First-principles data

[r²SCAN] Bi12F5O16 (P-1, #2): shear modulus = 26.0 GPa, tensile modulus = 66.6 GPa, ν = 0.28, crystallographic density D_x = 9.05 g cm⁻³, bulk modulus = 46.0 GPa, elastic anisotropy (universal index) = 2.0
[r²SCAN] B3Mo3Ni (Cmcm, #63): shear modulus = 202 GPa, tensile modulus = 500 GPa, ν = 0.24, crystallographic density D_x = 8.78 g cm⁻³, bulk modulus = 319 GPa, elastic anisotropy (universal index) = 0.10
[r²SCAN] Ca2Cu3P4Zn (P-4m2, #115): shear modulus = 40.8 GPa, tensile modulus = 107 GPa, ν = 0.31, crystallographic density D_x = 4.70 g cm⁻³, bulk modulus = 93.5 GPa, elastic anisotropy (universal index) = 0.59
[r²SCAN] RhS5Y6 (C2/m, #12): shear modulus = 49.5 GPa, tensile modulus = 124 GPa, ν = 0.26, crystallographic density D_x = 5.08 g cm⁻³, bulk modulus = 85.1 GPa, elastic anisotropy (universal index) = 0.39
[r²SCAN] P12PrRu4 (Im-3, #204): shear modulus = 111 GPa, tensile modulus = 275 GPa, ν = 0.24, crystallographic density D_x = 5.77 g cm⁻³, bulk modulus = 174 GPa, elastic anisotropy (universal index) = 0.00 [experiment: bulk modulus = 207 GPa (give or take 12, at room temperature, by x-ray diffraction under pressure, on a powder)]
[r²SCAN] CaNi2P2Y (P-3m1, #164): shear modulus = 59.0 GPa, tensile modulus = 150 GPa, ν = 0.27, crystallographic density D_x = 4.95 g cm⁻³, bulk modulus = 106 GPa, elastic anisotropy (universal index) = 0.21
[r²SCAN] C3Hf2W2 (C2/m, #12): shear modulus = 113 GPa, tensile modulus = 290 GPa, ν = 0.29, crystallographic density D_x = 14.1 g cm⁻³, bulk modulus = 201 GPa, elastic anisotropy (universal index) = 2.4
[r2SCAN+rVV10] Bi2Cs2S6U (C2/m, #12): shear modulus = 17.4 GPa, tensile modulus = 44.8 GPa, ν = 0.29, crystallographic density D_x = 5.23 g cm⁻³, bulk modulus = 34.3 GPa, elastic anisotropy (universal index) = 1.0
[r²SCAN] Y4Zn (C2/m, #12): shear modulus = 24.4 GPa, tensile modulus = 61.9 GPa, ν = 0.27, crystallographic density D_x = 4.78 g cm⁻³, bulk modulus = 44.2 GPa, elastic anisotropy (universal index) = 2.3
[r²SCAN] Nb4AlSiC2 (P-6m2): shear modulus = 111 GPa, tensile modulus = 279 GPa, ν = 0.26, crystallographic density D_x = 6.57 g cm⁻³, bulk modulus = 196 GPa, elastic anisotropy (universal index) = 0.70
[r²SCAN] RhSSn (P2_1/c, #14): shear modulus = 73.4 GPa, tensile modulus = 184 GPa, ν = 0.26, crystallographic density D_x = 7.49 g cm⁻³, bulk modulus = 126 GPa, elastic anisotropy (universal index) = 0.37
[r²SCAN] LaPt4Y2 (Immm, #71): shear modulus = 26.3 GPa, tensile modulus = 73.3 GPa, ν = 0.39, crystallographic density D_x = 11.6 g cm⁻³, bulk modulus = 112 GPa, elastic anisotropy (universal index) = 0.66
[r²SCAN] Ag6CuF12 (R-3, #148): shear modulus = 14.9 GPa, tensile modulus = 41.8 GPa, ν = 0.40, crystallographic density D_x = 5.79 g cm⁻³, bulk modulus = 66.6 GPa, elastic anisotropy (universal index) = 0.45
[r²SCAN] AuOSc3 (P4/mbm, #127): shear modulus = 77.3 GPa, tensile modulus = 192 GPa, ν = 0.24, crystallographic density D_x = 6.98 g cm⁻³, bulk modulus = 126 GPa, elastic anisotropy (universal index) = 0.04
[r²SCAN] Ca2CuN2Ni (Pmmm, #47): shear modulus = 56.3 GPa, tensile modulus = 144 GPa, ν = 0.28, crystallographic density D_x = 4.29 g cm⁻³, bulk modulus = 104 GPa, elastic anisotropy (universal index) = 1.4
[r²SCAN] Ca4Ga3In (Pmm2, #25): shear modulus = 26.7 GPa, tensile modulus = 64.9 GPa, ν = 0.21, crystallographic density D_x = 3.74 g cm⁻³, bulk modulus = 35.3 GPa, elastic anisotropy (universal index) = 1.5
[r²SCAN] TiZn16 (Cmcm, #63): shear modulus = 36.2 GPa, tensile modulus = 96.6 GPa, ν = 0.33, crystallographic density D_x = 7.40 g cm⁻³, bulk modulus = 95.6 GPa, elastic anisotropy (universal index) = 0.27 [experiment: density = 6.99 g/cm³ (X-ray density, X-ray diffraction)]
[r²SCAN] Pd6InGa (P4/mmm): shear modulus = 36.3 GPa, tensile modulus = 102 GPa, ν = 0.40, crystallographic density D_x = 11.1 g cm⁻³, bulk modulus = 168 GPa, elastic anisotropy (universal index) = 4.1
[r²SCAN] Ag8Ca3Sr (R3m, #160): shear modulus = 15.5 GPa, tensile modulus = 42.8 GPa, ν = 0.38, crystallographic density D_x = 6.56 g cm⁻³, bulk modulus = 57.4 GPa, elastic anisotropy (universal index) = 0.31
[r²SCAN] BaMg3TiN4 (Cm): shear modulus = 70.0 GPa, tensile modulus = 174 GPa, ν = 0.24, crystallographic density D_x = 4.16 g cm⁻³, bulk modulus = 112 GPa, elastic anisotropy (universal index) = 0.17
[r²SCAN] Hf6MnSn2 (P-62m, #189): shear modulus = 48.8 GPa, tensile modulus = 128 GPa, ν = 0.31, crystallographic density D_x = 11.9 g cm⁻³, bulk modulus = 105 GPa, elastic anisotropy (universal index) = 3.4
[r²SCAN] O7TiV2 (Pa-3, #205): shear modulus = 38.6 GPa, tensile modulus = 97.4 GPa, ν = 0.26, crystallographic density D_x = 2.77 g cm⁻³, bulk modulus = 67.8 GPa, elastic anisotropy (universal index) = 0.24
[r2SCAN+U] MnO6PtSn (P4_2nm, #102): shear modulus = 78.4 GPa, tensile modulus = 211 GPa, ν = 0.35, crystallographic density D_x = 7.97 g cm⁻³, bulk modulus = 226 GPa, elastic anisotropy (universal index) = 9.3
[r2SCAN+rVV10] C20H24F6N6O2Si (P-1, #2): shear modulus = 6.5 GPa, tensile modulus = 17.3 GPa, ν = 0.34, crystallographic density D_x = 1.69 g cm⁻³, bulk modulus = 17.8 GPa, elastic anisotropy (universal index) = 3.4